HLE17 run on Ba2ZnTe2F2 (P-4m2) finished: computed electronic band gap = 2.16 eV
SCAN0 run on LiMgSeI (R3m) finished: computed electronic band gap = 5.08 eV
WC run on GaAl5SbAs5 (P3m1), -4.5% biaxial strain in the (0001) plane finished: computed electronic band gap = 0.00 eV
HSE06 run on RhCo7 (Fm-3m) finished: computed electronic band gap = 0.00 eV
AM05 run on CaHgZn2Te4 (I-4) finished: computed electronic band gap = 0.73 eV
HSE06 run on Cs2NaLiMn2Te4 (C222) (remark: not the ground state) finished: computed electronic band gap = 2.38 eV
HSE06 run on NaTlS2 (P-6m2), on the lattice of NaTlSe2 finished: computed electronic band gap = 1.26 eV
LDA run on GaAl3P2As2 (Pmm2) finished: computed electronic band gap = 1.30 eV
LDA run on InBiS2 (C2/m) finished: computed electronic band gap = 0.00 eV
r²SCAN run on TiNiAl2 (Cmcm) finished: computed electronic band gap = 0.00 eV
LDA run on AlBAsSb (Pmm2) finished: computed electronic band gap = 0.00 eV
N12-SX run on SnSb2Te4 (R-3m) finished: computed electronic band gap = 0.50 eV
r²SCAN run on BaSrIr4Ge4 (Cmmm), on the lattice of SrCaIr4Ge4 finished: computed electronic band gap = 0.00 eV
LDA run on WAu5 (Cmmm) finished: computed electronic band gap = 0.00 eV
QSGW run on SrNbNO2 (P4mm) finished: computed electronic band gap = 3.82 eV [experiment: SrNbNO2 (alloy, I4/mcm): band gap 1.9 eV (optical absorption edge)]
HSE12s run on EuAgSF (P4/nmm) (remark: doubtful) finished: computed electronic band gap = 1.91 eV